Computed values

Q: What does HSE06 hybrid DFT give for AgZnInSe3 (Cm)?
A: The calculated minimum vertical gap between the valence and conduction bands is 0.92 eV, the calculated SOC-corrected band gap is 0.90 eV, the theoretical density is 5.49 g/cm^3 and the energy above the convex hull of competing phases is 19 meV atom⁻¹.

Q: What does Boltzmann equation in r2SCAN+rVV10 give for Cu2BeGeTe4 (I-42m) (temperature: 300) (remark: without scattering by electrons)?
A: The average lattice thermal conductivity at 300 K (r2SCAN+rVV10) is 14.8 W/m·K, the 300 K lattice thermal conductivity (LTC) in the lowest-κ direction from r2SCAN Boltzmann transport calculations is 13.23 W/m·K and the anisotropy factor κ_lat(max)/κ_lat(min) at T = 300 K from the BTE with the r2SCAN meta-GGA is 1.18.

Task: estimate the r2SCAN meta-GGA result for iron rhodium germanide (Fe5Rh4Ge) (C2/m).
Answer: calculated Eg 0.0 eV

Q: What does derived from Berry phases for the Born charges (r2SCAN+U) give for α-NiMoO4 (C2/m)?
A: The largest principal value of Z*(Mo) is 6.32 e.

Task: estimate the GGA-PBEsol result for the Ti-V-Pd compound Ti2VPd (P4/mmm).
Answer: bulk elastic modulus 164 GPa

Q: What does r2SCAN meta-GGA give for ScRhGa3 (Pm-3m)?
A: The magnetization M is 0.0 μB per atom.

Task: estimate the r2SCAN+U result for monoclinic copper(II) fluoride (P21/c).
Answer: max. atomic moment 0.80 μ_B, saturation magnetisation μ_0M_s 0.00 T and FM stabilisation energy against the most favourable competing order -20 meV per magnetic atom
As measured, it has an ordered moment of 0.75 μB (for Cu, at 1.9 K, by neutron diffraction, on a powder).

Task: estimate the r2SCAN+rVV10 result for the (10-17) surface of SnGe4Te4Se (R3m).
Answer: E_surf 0.4 J/m^2

Task: estimate the r2SCAN meta-GGA result for platinum palladium silicide (Pt2PdSi) (Cmcm).
Answer: formation enthalpy -0.6 eV atom⁻¹

Q: What does rev-vdW-DF2 give for mercury zirconium sulfide (HgZrS2) (P-3m1)?
A: The theoretical density is 5.70 g/cm^3 and the energy above the convex hull of competing phases is 31 meV atom⁻¹.

Task: estimate the r2SCAN meta-GGA result for the (112) surface of RbTl2NbO4 (Imm2).
Answer: E_surf 0.2 J/m^2

Task: estimate the G0W0 from r2SCAN result for ScNbRu2 (Fm-3m).
Answer: G0W0 electron lifetime at 2 eV 11.5 fs, G0W0 electron inelastic scattering length at 2 eV 3.4 nm, G0W0 electron inelastic scattering length at 5 eV 1.0 nm, hot-hole lifetime at 2 eV (G0W0) 20.6 fs and inelastic scattering length of holes at 2 eV in the G0W0 approximation 7.6 nm

Task: estimate the r2SCAN+rVV10 result for the (010) surface of AgInS2 (Pna21).
Answer: ionisation energy 6.0 eV

Q: What does r2SCAN+rVV10 give for zirconium tin oxide (ZrSn2O6) (P-31m)?
A: The theoretical density is 6.46 g/cm^3, the energy above the convex hull of competing phases is 101 meV atom⁻¹ and the cohesive energy (E_coh) is 5.80 eV atom⁻¹.

Task: estimate the r2SCAN meta-GGA result for Sc3Sb2As (Immm).
Answer: G-modulus 46 GPa and Young's modulus E 114 GPa

Q: What does G0W0 from r2SCAN give for yttrium telluride (Y3Te2) (Pnma)?
A: The G0W0 electron lifetime at 2 eV is 4.3 fs, the G0W0 electron inelastic scattering length at 2 eV is 1.07 nm and the G0W0 electron inelastic scattering length at 5 eV is 0.2 nm.

Q: What does GGA-PBEsol give for Ta2Cr2C3 (C2/m)?
A: The magnetization M is 0.0 μB per atom.

Task: estimate the r2SCAN meta-GGA result for InVO4 (Cmcm).
Answer: highest principal lattice thermal conductivity (LTC) at 300 K from an r2SCAN phonon BTE calculation 14.90 W/m·K and r2SCAN gain in phonon thermal conductivity at 300 K with all elements monoisotopic 0.13 %

Q: What does r2SCAN meta-GGA give for Ti3CO2 (Fddd)?
A: The magnetization M is 0.0 μB per atom.

Task: estimate the r2SCAN, of the electrons alone, at long wavelengths result for zinc silicate phase II.
Answer: birefringence δ 0.020 and optical refractive index 1.794
Experiment gives Zn2SiO4 (phase not stated) a size of the birefringence of 0.009 (at 589 nm, biaxial form). Experiment gives Zn2SiO4 (willemite, R-3) a refractive index of 1.69 (at 589 nm, single value).

Task: estimate the r2SCAN+rVV10, without spin-orbit coupling, over all directions result for hexagonal InGaO3 (P63/mmc).
Answer: conduction-band effective mass 0.23 mₑ

Task: estimate the r2SCAN, with HSE06's ε∞ result for Ti2Si2O7 (C2/m).
Answer: maximum phonon frequency ω_max at Γ (with NAC) 1253 1/cm

Q: What does Boltzmann equation in the hybrid HSE06 give for GdVO4 (gadolinium vanadate) (I41/amd) (remark: without scattering by spins)?
A: The ratio of the largest to the smallest principal lattice thermal conductivity at 300 K calculated with the HSE06 hybrid functional is 1.26, the HSE06 lattice thermal conductivity along the least conductive direction at 300 K is 7.07 W/m·K and the orientationally averaged κph at T = 300 K from the BTE with HSE06 force constants is 7.70 W/m·K.
Experimentally, GdVO4 (I41/amd) has a thermal conductivity of 9.9 W/(m K) (zircon, single crystal, along a, 300 K, undoped).

Task: estimate the derived from AMSET without the carriers' screening of phonons (r2SCAN's bands fitted to HSE06's, with spin-orbit coupling), and from the phonons' Boltzmann equation (r2SCAN) result for spinel CuAl5S8.
Answer: maximum p-type thermoelectric figure of merit at 600 K (κL scaled from 300 K) 0.189